Calculated properties

1. NbVN$_{2}$ (space group P$\bar{6}$m2, No. 187): PET-OMAD-S (machine-learned potential) energy per atom referenced to the P$\bar{6}$ atomic arrangement 4.074 meV per atom
2. Ga$_{5}$P$_{2}$As$_{3}$ (space group Cm, No. 8), +1.5% uniaxial strain along [100]: PET-MAD-S 1.6+D3(BJ) (machine-learned potential) volume per atom 22 Å³ per atom
3. Cs$_{2}$YAgF$_{6}$ (space group Fm$\bar{3}$m, No. 225), +1.5% biaxial strain in the (110) plane: r2SCAN meta-GGA (remark: doubtful) hole effective mass (harmonic mean over directions) 2.578 m0
4. Zr2CN (space group C2/m): DFT (PBE) electronic density of states near the Fermi level (within about 0.4 eV) 0.264 states/eV per atom, energy per atom referenced to the C2/m atomic arrangement 0.578 meV per atom
5. Sc4RuZnGa2 (space group R-3m), -2.25% uniaxial strain along [0001]: DFT (PBEsol) unit cell dimension a 4.644 Å, unit-cell parameter c 22.09 Å, D$_{calc}$ 5.865 g/cm^3, average distance from each atom to its closest neighbor 2.734 Å, min. Sc–1NN distance 2.693 Å, distance from Sc to its farthest first-shell neighbor 3.235 Å
6. WTaS$_{4}$ (space group P$\bar{3}$m1, No. 164): SCAN electronic density of states near the Fermi level (within about 0.4 eV) 0.306 states/eV per atom
7. Nb$_{2}$S$_{3}$Se (space group P3m1, No. 156), +2% biaxial strain in the (0001) plane: PBE+D3(BJ) volume per atom 20 Å³ per atom
8. Ga$_{2}$LuAlO$_{6}$ (space group R3, No. 146): HSE06@PBE calculated E$_{gap}$ 5.1 eV
9. Cs2ZrPCl (space group P-6m2): r2SCAN meta-GGA volume per atom 41 Å³ per atom
10. wurtzite cuprous hydride, +2% biaxial strain in the (10-10) plane: DFT-LDA strain energy 2.720 meV per atom, mean in-plane stress σ$_{∥}$ (positive = tensile) 2.978 GPa
11. Au2AgGe (space group Amm2), on the lattice of Au2AgSn: optB86b-vdW electronic density of states near the Fermi level (within about 0.2 eV) 0.371 states/eV per atom
12. Mg2Cd4SeTe5 (space group Pmm2): PET-MAD-S 1.6 (machine-learned potential) Voigt–Reuss–Hill shear modulus 12.23 GPa, Hill Young's modulus E$_{H}$ 33.16 GPa, ν (Hill average) 0.356, longitudinal wave velocity of the polycrystalline aggregate 3.302 km/s, aggregate shear-wave velocity V$_{S}$ 1.563 km/s, Debye temperature (elastic) 162.3 K
13. ZrSi3CGe3 (space group Pmm2): PW91 electronic density of states near the Fermi level (within about 0.2 eV) 0.156 states/eV per atom
14. wurtzite gallium monophosphide: DFT (PBE) unit cell dimension a 3.883 Å, unit-cell parameter c 6.397 Å, D$_{calc}$ 4.004 g/cm^3, average distance from each atom to its closest neighbor 2.382 Å [expt.: GaP (F-43m): density = 4.14 g/cm³; GaP (P63mc): a = 3.842, c = 6.335 Å (nanostructure, synchrotron X-ray diffraction)]
15. BaSrZrHfO$_{6}$ (space group F$\bar{4}$3m, No. 216): SCAN (remark: doubtful: it includes the strain energy of another functional's geometry) heat of formation -3.7 eV/atom
16. Ge2Sb2SeTe4 (space group Cm), +1.6% biaxial strain in the (001) plane: DFT (PBEsol) calculated E$_{gap}$ 0.0 eV [expt.: Ge2Sb2SeTe4 (alloy, R-3m): band gap = 0.59 eV (film, FTIR reflectance and ellipsometry)]
17. vanadium digermanide (VGe$_{2}$) (space group I4/mmm, No. 139), at 3 GPa: DFT (PBEsol) (remark: without LO-TO splitting) maximum zone-center phonon frequency (no LO-TO splitting) 255 cm-1
18. BAl$_{3}$P$_{2}$As$_{2}$ (space group P3m1, No. 156): optB88-vdW aggregate shear-wave velocity V$_{S}$ 3.983 km/s, Debye temperature (elastic) 485.5 K
19. NbMo$_{3}$N$_{4}$ (space group P$\bar{6}$m2, No. 187), +2% biaxial strain in the (10-10) plane: DFT (PBEsol) volume per atom 10 Å³ per atom
20. In6Ga2Te3Se5 (space group Pm): DFT (PBE) (remark: doubtful: the gap is so narrow that the bands may be inverted) hole effective mass (harmonic mean over directions) 0.126 m0
21. ZnSiO3 (space group Ibam): MACE-MPA-0 (machine-learned potential) volume per atom 15 Å³ per atom [expt.: ZnSiO3 (C2/c): volume = 11.05 Å³/atom (diffraction)]
22. Ca$_{2}$Zn$_{3}$Si (space group R$\bar{3}$m, No. 166): PET-OMAD-S (machine-learned potential) (remark: without LO-TO splitting) maximum zone-center phonon frequency (no LO-TO splitting) 232 cm-1
23. ZrSi$_{5}$C$_{6}$ (space group P3m1, No. 156): DFT (PBE) hole effective mass (harmonic mean over directions) 0.299 m0
24. Pb$_{2}$NbTiO$_{6}$ (space group P4/mmm, No. 123), +2% uniaxial strain along [110]: DFT (PBE) unit cell dimension a 4.052 Å, unit-cell parameter c 8.026 Å, D$_{calc}$ 8.209 g/cm^3, average distance from each atom to its closest neighbor 2.160 Å, min. O–1NN distance 1.993 Å, distance from O to its farthest first-shell neighbor 2.026 Å